We ran r2SCAN meta-GGA on monoclinic BaTa2Se2S4 (Cm) (at 0.5 gigapascals) and found that its electron effective mass is 1.10 m0.

We ran DFT (PBEsol) on tetragonal Fe2CoPd (I4/mmm) (constrained to the Fe2CoNi lattice) and found that its orbital moment m_orb of the most strongly magnetic element is 0.047 μ_B.

When layered perovskite strontium pyroniobate (Cmc2_1) ((001) plane strained biaxially by -1.5%) is calculated with DFT (PBEsol), the mean atomic volume is 13.5 Å³/atom. Experimentally, unstrained Sr2Nb2O7 (Cmc21) has a volume of 13.58 Å³/atom (diffraction).

When tetragonal CaHfN2 (P4/nmm) is calculated with DD-RSH-CAM, the calculated band-gap energy is 3.12 eV.

When orthorhombic Sc3Ge4 (Cmcm) is calculated with MS-B86bl, the DOS within ~0.4 eV of E_F is 0.343 states/eV per atom.

When triclinic C10H9BrN2O (P-1) is calculated with rVV10, the bulk modulus B_0 is 15 GPa.

We ran optB88-vdW on tetragonal CaLaN (P4/nmm) (remark: without LO-TO splitting) and found that its highest phonon wavenumber at q = 0 (without LO–TO splitting) is 408 1/cm.

When A15 Cr3Pt (Pm-3n) is calculated with r2SCAN+rVV10, the DOS within ~0.2 eV of E_F is 1.365 states/eV per atom.

We ran r2SCAN+SOC on cubic TiCoNiZn (F-43m) and found that its calculated band-gap energy is 0.00 eV.

We ran r2SCAN+D3(BJ) on hexagonal ordered AlSe0.5S0.5 (P-6m2) and found that its enthalpy of formation is -0.92 eV per atom.

We ran r2SCAN meta-GGA on C7H11NO5 (P-1) (remark: doubtful) and found that its electron effective mass is 6.99 m0.

We ran r2SCAN+SOC on tetragonal TaMo2B2 (P4/mbm) and found that its mean atomic volume is 11.8 Å³/atom.

We ran PET-OMat-S (machine-learned potential) on rhombohedral Zr2Ti2Cr3N7 (R3m) (remark: without LO-TO splitting) and found that its highest phonon wavenumber at q = 0 (without LO–TO splitting) is 578 1/cm.

When NbV4Rh5 (P4/mmm) is calculated with r2SCAN meta-GGA, the enthalpy of formation is -0.41 eV per atom.

We ran HISS on rhombohedral bismuth(III) telluride (+0.8% [0001] uniaxial strain) and found that its calculated band-gap energy is 1.01 eV. In the lab, unstrained Bi2Te3 (R-3m) shows a band gap of 0.15 eV (0 K).

We ran r2SCAN meta-GGA on tetragonal HfNb2N (P4/nmm) and found that its bulk modulus B_0 is 205 GPa.

We ran MEAM (force field) on orthorhombic MnFe4Co3 (Pmm2) and found that its Hill-averaged shear modulus G_H is 69.07 GPa, its aggregate Young's modulus Y (VRH) is 186.1 GPa, its Poisson's ratio ν_H in the Hill approximation is 0.347, its polycrystalline longitudinal sound velocity is 6.026 km s⁻¹, its aggregate shear-wave velocity V_S is 2.916 km s⁻¹ and its Θ_D (elastic) is 430.6 K.

We ran DFT-LDA on orthorhombic ScNbO4 (scandium niobate) (Cmmm) (+0.8% [100] uniaxial strain) and found that its electron effective mass is 0.78 m0.

When orthorhombic ordered In0.5Ga0.25Al0.25N (Amm2) is calculated with r2SCAN-L, the mean atomic volume is 13.2 Å³/atom.

We ran rev-vdW-DF2 on hexagonal Mo3VS8 (P-6m2) and found that its mean atomic volume is 17.6 Å³/atom.

We ran HSE06 hybrid DFT on La3LuSc2O9 (P3m1) and found that its electron effective mass is 1.61 m0.

We ran PET-OMAD-S (machine-learned potential) on tetragonal LaPt2Pb2 (P4/nmm) and found that its enthalpy of formation is -0.50 eV per atom.

When tetragonal CaPt2Au4 (I4/mmm) (+1.2% [110] uniaxial strain) is calculated with r2SCAN meta-GGA, the cell length a is 6.927 Å, the c is 5.437 Å, the ρ is 15.51 g/cm3, the mean distance to the closest neighbouring atom is 2.790 Å, the minimum first-shell distance around Pt is 2.719 Å and the first-shell Pt bond distance (max.) is 2.857 Å.

We ran DFT-LDA on tetragonal Ru2RhAl (P4/mmm) (remark: without LO-TO splitting) and found that its highest phonon wavenumber at q = 0 (without LO–TO splitting) is 313 1/cm.